Calculated properties

Q: What does r²SCAN give for GdPd2Ge [Pnma]?
A: The cell volume per atom is 18.5 Å^3/atom.

Q: What does r²SCAN give for Ti2Ni3Ir3 [Pmmm]?
A: The cell volume per atom is 12.9 Å^3/atom.

Q: What does r²SCAN give for Sc4CoCu2Ga [R-3m]?
A: The cell volume per atom is 17.1 Å^3/atom.

Q: What does r²SCAN+rVV10 give for Mn2SeBr2 [R-3m]?
A: The cell volume per atom is 23.7 Å^3/atom.

Q: What does r²SCAN give for Mn5PdPt4 [Pmmm]?
A: The cell volume per atom is 14.7 Å^3/atom.

Task: estimate the r²SCAN result for Mg5Pd6Au [Immm].
Answer: cell volume per atom 15.7 Å^3/atom

Task: estimate the r²SCAN result for SrPt2Ga2 [P4/nmm].
Answer: cell volume per atom 19.8 Å^3/atom

Task: estimate the r²SCAN result for HfMnGa [P63/mmc].
Answer: cell volume per atom 16.8 Å^3/atom

Task: estimate the r²SCAN result for In4AsS3 [I4/mmm].
Answer: cell volume per atom 22.3 Å^3/atom

Q: What does r²SCAN+rVV10 give for Rb2ScSe3 [Cmcm]?
A: The cell volume per atom is 32.4 Å^3/atom.

Task: estimate the r²SCAN+rVV10 result for C24H26Br2Si2 [P-1].
Answer: cell volume per atom 11.0 Å^3/atom

Task: estimate the r²SCAN result for Hf4TiRh5 [P4/mmm].
Answer: cell volume per atom 16.7 Å^3/atom

Task: estimate the r²SCAN result for Sc2Fe5ZnB2 [P4/mbm].
Answer: cell volume per atom 11.9 Å^3/atom

Task: estimate the r²SCAN+rVV10 result for RePO3Cl6 [P21/c].
Answer: cell volume per atom 22.5 Å^3/atom

Q: What does r²SCAN+rVV10 give for C8H12CdN10O2 [Cc]?
A: The cell volume per atom is 10.0 Å^3/atom.

Task: estimate the r²SCAN+U result for Mn3Sn(PO4)4 [Pm].
Answer: cell volume per atom 12.0 Å^3/atom

Q: What does r²SCAN give for Zr2CoB6 [Pbam]?
A: The cell volume per atom is 9.3 Å^3/atom.

Q: What does r²SCAN give for ZrPdZnIn [F-43m]?
A: The cell volume per atom is 17.8 Å^3/atom.

Q: What does r²SCAN+U give for CuNi2GeO6 [R3]?
A: The cell volume per atom is 9.4 Å^3/atom.

Task: estimate the r²SCAN result for CoIr [P2/m].
Answer: cell volume per atom 12.6 Å^3/atom

Task: estimate the r²SCAN result for Ag5IO6 [R-3c].
Answer: cell volume per atom 13.6 Å^3/atom
In experiments on it, the volume is 13.63 Å³/atom (diffraction).

Task: estimate the r²SCAN result for Sr5RhAg [P21/m].
Answer: cell volume per atom 39.5 Å^3/atom

Q: What does r²SCAN+rVV10 give for KSb2F7 [P21/c]?
A: The cell volume per atom is 15.9 Å^3/atom.
When it is measured, the volume is 16.87 Å³/atom (diffraction).

Task: estimate the r²SCAN result for Ba2TaN3 [Cmcm].
Answer: cell volume per atom 21.1 Å^3/atom

Q: What does r²SCAN give for NbFe3 [P63/mmc]?
A: The cell volume per atom is 13.3 Å^3/atom.

Q: What does r²SCAN give for TaReSi [P-62m]?
A: The cell volume per atom is 14.7 Å^3/atom.

Q: What does r²SCAN give for NaTl-type NaIn?
A: The cell volume per atom is 24.5 Å^3/atom.
Experiment gives it a volume of 24.63 Å³/atom (diffraction).

Task: estimate the r²SCAN result for YCoB4 [I4/mmm].
Answer: cell volume per atom 9.9 Å^3/atom

Q: What does r²SCAN+U give for PbNi(SeO4)2 [R-3]?
A: The cell volume per atom is 12.8 Å^3/atom.

Q: What does r²SCAN give for Na3NdY2S6 [C2/m]?
A: The cell volume per atom is 23.3 Å^3/atom.

Task: estimate the r²SCAN+U+rVV10 result for RbCuAsCl6 [C2].
Answer: cell volume per atom 28.4 Å^3/atom

Task: estimate the r²SCAN+rVV10 result for HgInZrI6 [P312].
Answer: cell volume per atom 44.0 Å^3/atom